Simulation summary

Crystal & Space group & Case & Functional & Theoretical energy gap [eV] & measured \\
\hline
C & Fd$\bar{3}$m & - & PBEsol & 4.02 & band gap = 5.6 eV (diamond, 300 K) \\
SbAlO$_3$ & Cm & - & HSE06 & 3.69 & - \\
Nb$_2$ScLuSi$_2$ & Ima2 & - & HSE06 & 0.00 & - \\
Bi$_2$VZr$_3$Hf$_3$ & P$\bar{6}$2m & - & HSE06 & 0.00 & - \\
SbSeCl & Cm & - & HISS+SOC & 1.71 & - \\
RuAg2O2F4 & C2/m & - & AM05 & 0.83 & - \\
AlInZn$_3$Se$_6$ & R3 & - & B3LYP & 2.59 & - \\
Ti$_2$In$_2$O$_7$ & C2/m & - & r²SCAN & 3.78 & - \\
Cs$_2$SiAsP & Ima2 & - & PBEsol+D3 & 1.08 & - \\
CCl$_2$F$_3$I & Cmce & uniaxial strain ∥ [001]: -2.4% & HSE06+D3(BJ) & 3.42 & - \\
VCsBr$_6$ & F$\bar{4}$3m & - & B3PW91 & 1.72 & - \\
CoZrGe & Pnma & +1% equibiaxial strain in (001), other strain components zero & HSE06 & 0.00 & - \\
BiAgSe$_2$ & R3m & - & LDA & 0.99 & BiAgSe2 (P-3m1): band gap = 0.6 eV (at an unstated temperature) \\
zircon-type ZrSiO$_4$ & - & +2% (110) biaxial strain & HSEsol & 6.29 & unstrained ZrSiO4 (I41/amd): band gap = 7.1 eV (estimate from synchrotron-excited luminescence spectra) \\
NbSn2S2Se4 & P3m1 & +1.2% biaxial strain in the (0001) plane & LDA & 0.00 & - \\
triclinic C6H14AgN4O12 & #2 & - & r2SCAN+D3(BJ) & 0.00 & - \\